{"compound": "bcc calcium", "method": "DFT (PBEsol)", "average volume per atom [Å3/atom]": 40.5, "experiment": "Ca (Fm-3m): volume 43.63 Å³/atom (299 K, diffraction)"}
{"compound": "hexagonal indium monosulfide", "space_group": "P63/mmc, hexagonal", "method": "DFT-LDA", "average volume per atom [Å3/atom]": 25.2, "experiment": "InS (Pnnm): volume 23.29 Å³/atom (diffraction)"}
{"compound": "GdInN2", "space_group": "R-3m", "system": "+1% biaxial strain in the (0001) plane", "method": "PET-OMat-S (machine-learned potential)", "average volume per atom [Å3/atom]": 14.5}
{"compound": "titanium dioxide(B)", "space_group": "C2/m, monoclinic", "system": "-1.5% equibiaxial strain in (001)", "method": "PET-OMat-S (machine-learned potential)", "average volume per atom [Å3/atom]": 12.0, "experiment": "unstrained TiO2 (P42/mnm): volume 10.38 Å³/atom (diffraction)"}
{"compound": "AuCu3Sn4", "space_group": "C2/m", "system": "+0.8% biaxial strain in the (001) plane", "method": "DFT (PBEsol)", "average volume per atom [Å3/atom]": 19.5}
{"compound": "trigonal ordered Hf0.5Ti0.5Cl3", "space_group": "P312, trigonal", "system": "3 GPa", "method": "DFT-LDA", "average volume per atom [Å3/atom]": 20.1}
{"compound": "rhombohedral ordered Sc0.8Ga0.2N", "space_group": "R-3m, rhombohedral", "method": "DFT-LDA", "average volume per atom [Å3/atom]": 10.6}
{"compound": "trigonal CrNiSe2", "space_group": "P-3m1, trigonal", "method": "DFT (PBE)", "average volume per atom [Å3/atom]": 16.6}